Calculated properties

GaAlIn4N6 (Cm); HSE06@PBE; calculated band gap Eg 1.22 eV
ZnCdSb4 (F222); r2SCAN+SOC; calculated band gap Eg 0.00 eV
CsRb2Ga9 (I-4m2); HSE06@PBE (remark: doubtful: the k-points may have missed a band edge, or a crossing of bands); calculated band gap Eg 0.41 eV
rutile SnO2 (P4_2/mnm), (001) surface, 4.8 Å thick layer; PBE0@PBE; calculated band gap Eg 2.80 eV [experimental value: bulk SnO2 (P42/mnm): band gap 3.6 eV (300 K, optical)]